Simulation summary

compound; symmetry; case; lab value; method; computed smallest direct gap [eV]
ordered GaTe0.25Se0.75; #156; -; -; DFT (LDA); 0.249
2H-SnS2; P-3m1; +0.8% biaxial strain in the (0001) plane; unstrained SnS2 (P-3m1): smallest direct gap 2.88 eV (optical measurement); PBE0; 2.965
Al2SiO5; #15; -; Al2SiO5 (Pnma): band gap 9.1 eV (single crystal, XPS valence edge plus core-level electron energy loss onset); HSE06+D4; 7.810
rock salt RbCl; -; -; band gap 8.2 eV (rocksalt, 80 K, direct, Γ15(3/2)-Γ1 interband threshold, optical absorption); DFT (PBEsol); 4.909
GeTi3O8; #5; -; -; hybrid DFT (HSE06); 5.149
SbNbO4; Cmmm; at 4 GPa; SbNbO4 (Pna21) at ambient pressure: band gap 3.1 eV (powder, diffuse reflectance); DFT (r2SCAN); 0.441
ordered AlP0.5As0.5; #160; -; -; GW (G0W0@PBE); 2.953
BaSnO2; #36; -; -; LAK; 1.745
CsSnClIBr; #123; -; -; DFT (r2SCAN); 0.403
KI; #225; -; band gap 6.2 eV (rocksalt); SCAN; 4.558
TiGeSi2N4O2; #1; -; -; DFT (LDA); 2.573
GaB5N4P2; #38; pressurized to 4.5 GPa; -; PBE+D3(BJ); 0.585
BAl2N3; #71; -; -; HSE06@PBE; 4.711
AlBN2; #12; pressurized to 4.5 GPa; -; HSE06@PBE; 4.056
ZnAl2Se4; -; nanosheet; -; revPBE; 1.204
HfO2; P6422; at 2 GPa; HfO2 (monoclinic, P21/c) at ambient pressure: smallest direct gap 5.61 eV (powder, 300 K, diffuse reflectance); DFT (r2SCAN); 5.278
Sc2Ge2Te5; P-3m1; +1.2% biaxial strain in the (0001) plane; -; GLLB-SC; 1.200
MgGeO2; #36; -; -; HSE06@PBE; 3.359
ordered CsPbBr1.5I1.5; #25; at the lattice parameters of Cs2Pb2Cl3I3; CsPbBr1.5I1.5 (alloy, Pnma): band gap 2.17 eV (film, 295 K, optical absorption); HSE06@PBE; 1.930
2H-SiC; #186; +2% biaxial (11-20) strain at constant perpendicular cell length; unstrained SiC (3C, F-43m): smallest direct gap 6.0 eV (298 K); GW (G0W0@PBE); 4.843
CsCl-type CsBr; -; -; band gap 7.3 eV; GW (G0W0@PBE); 6.608
Sr2MgWO6; I4/m; -; optical gap 3.6 eV (onset of absorption, approximate); HSE06@PBE; 4.864
ordered In0.125Al0.875N; #8; -; -; HSE06@PBE; 3.912
MgO; #225; -; band gap 7.5 eV (rocksalt, approximate value); GW (G0W0@PBE); 7.149